First-principles data

Compound & Space group & System & Theory & Remark & Result & expt. \\
\hline
zinc-blende SiC & - & start: r²SCAN & G₀W₀@r2SCAN & - & least direct gap by G0W0 from r2SCAN 6.02 eV; excess of the least direct gap over the band gap by G0W0 from r2SCAN 3.46 eV & smallest direct gap 6.0 eV (cubic, 300 K) \\
BaAu2Sb2 & P21/m & (111) surface & r2SCAN+rVV10 & - & work function 3.90 eV & - \\
nickel gallium boride (Ni$_{20}$Ga$_3$B$_6$) & Fm$\bar{3}$m & (3 1 1) surface plane, no spin & RPBE & - & surface energy 1.98 J/m2 & - \\
rubidium protactinium oxide (RbPaO$_3$) & Pm$\bar{3}$m & ion: Rb, by: vacancy, directions: 1 & r2SCAN (on a learned potential's structures, which DFT didn't relax again where its forces were small, with any size correction from that potential's own relaxations) & - & migration barrier for Rb by vacancies along the easiest path 3.32 eV & - \\
ThNI & R$\bar{3}$m & - & the RPA on parting layers (on PBEsol's orbitals, with r2SCAN+D4's spacing and relaxation) & - & exfoliation energy by the RPA 9.9 meV/Å² & - \\
In$_5$CuSe$_4$S$_4$ & F$\bar{4}$3m & (2 1 0) surface plane & DFT-r2SCAN & - & surface energy 0.30 J/m2 & - \\
intermetallic Nb$_5$Re & Cmmm & - & DFT-r2SCAN & - & density 10.40 g/cm³; energy above competing phases 22 meV/atom; cohesive energy 6.76 eV/atom; states at Fermi level 0.87 per eV per atom & - \\
HgAg$_2$GeTeSe$_3$ & Cm & - & r2SCAN+rVV10 & - & shear modulus 13 GPa; Young's modulus 34 GPa & - \\
copper cadmium platinum oxide (Cu$_{32}$Cd$_{15}$PtO$_{64}$) & C2 & - & r2SCAN+U & - & energy of formation -0.82 eV/atom & - \\
ScSbSe$_3$ & R3m & - & rev-vdW-DF2 & - & volume 25.4 Å³/atom & - \\
rubidium tin arsenide (Rb$_2$SnAs$_2$) & Ibam & - & r2SCAN+rVV10 & - & volume 35.9 Å³/atom & volume 36.15 Å³/atom (diffraction) \\
GaFeTeO$_6$ & P$\bar{3}$1c & - & r2SCAN, at 300 K with vibrations & - & volume at 300 K with vibrations by r2SCAN 10.68 Å³ per atom & - \\
Sr2SiS4 & P21/m & atoms: as cut & DD-RSH-CAM & - & theoretical band gap by DD-RSH-CAM 4.79 eV & optical gap 4.35 eV (roughly, the onset of absorption, at an unstated temperature, by diffuse reflectance, on a powder) \\
Mo$_2$TeSe$_3$ & P2$_1$/m & - & DFT-HSE06 & - & theoretical band gap 1.19 eV & Mo2TeSe3 (alloy, P63/mmc): optical gap 1.42 eV (1 layer, photoluminescence peak) \\
tantalum vanadium silicide (Ta$_2$V$_3$Si) & P6$_3$/mmc & (10$\bar{1}$3) surface plane & DFT-PBEsol & - & surface energy 2.96 J/m2 & - \\
Zn7Mo6O24 & P-1 & - & r2SCANh & - & theoretical least direct gap 1.44 eV; theoretical band gap with spin-orbit coupling 1.37 eV; density 4.64 g/cm³; energy above competing phases 65 meV/atom & - \\
silver cadmium chloride (Ag$_2$Cd$_3$Cl$_8$) & C2/m & - & DFT-HSE06 & - & theoretical band gap 3.87 eV & - \\
Cu2InAlSe2S2 & P1 & - & DFT-r2SCAN & - & hole mass in the heaviest direction 4.22 mₑ; holes' distance to the next band at their edge 0.10 eV; holes' least distance to the next band, among the states near their edge 0.04 eV; distance from the holes' edge to the other spin's 0.00 eV & - \\
L12 AgPt$_3$ & Pm$\bar{3}$m & - & r2SCAN+rVV10 & - & theoretical band gap 0.00 eV & - \\
ZrNiIr & Imma & - & DFT-r2SCAN & - & volume 15.2 Å³/atom & - \\
AgCuGa2Al8S16 & I-4m2 & - & DFT-HSE06 & - & theoretical band gap 2.88 eV & - \\
strontium niobium oxide (SrNb$_2$O$_6$) & C2/c & - & DFT-HSE06 & - & theoretical least direct gap 4.73 eV; density 5.29 g/cm³; energy above competing phases 79 meV/atom & SrNb2O6 (P21/c): band gap 4.18 eV (powder, UV-vis diffuse reflectance absorption edge); SrNb2O6 (monoclinic, P21/c): density 5.11 g/cm³ (298 K) \\
aluminum rhodium ruthenium oxide (Al$_7$RhRu$_8$O$_{32}$) & P$\bar{1}$ & - & DFT-r2SCAN & - & bulk modulus 239 GPa & - \\
Pd8SbAs2 & C2/m & (100) surface & the study of adsorption in HSE06+D4 (starting from r2SCAN's structures) & - & adsorption energy of S by HSE06+D4 -0.974 eV & - \\
BiPbS$_2$F & P4/nmm & - & r2SCAN+rVV10 & - & net moment 0.00 μB/atom & - \\
intermetallic Mn$_5$Co$_6$Al & P$\bar{3}$m1 & - & DFT-r2SCAN & - & bulk modulus 204 GPa & - \\
intermetallic MgCu$_2$Ga$_3$ & P4mm & (1 1 0) surface plane & DFT-r2SCAN & - & work function 4.05 eV & - \\
calcium titanium oxide (Ca$_2$TiO$_4$) & Pbam & - & DFT-HSE06 & - & net moment 0.00 μB/atom & - \\
hexagonal Al$_2$CaO$_4$ & - & - & DFT-r2SCAN & - & net moment 0.00 μB/atom & - \\
magnesium cadmium oxide (MgCd$_4$O$_5$) & P3m1 & - & DD-RSH-CAM with spin-orbit coupling & - & theoretical band gap 1.64 eV & - \\
lanthanum magnesium niobium oxide (La$_2$MgNbO$_6$) & P2$_1$/c & Cl interstitial & DFT-r2SCAN & with one O atom pushed out of its site, with the framework broken & binding energy of one added Cl atom -0.91 eV & - \\
barium niobium oxide (BaNb$_2$O$_6$) & Pbam & (0 1 0) surface plane & DFT-r2SCAN & - & ionization energy 5.69 eV & - \\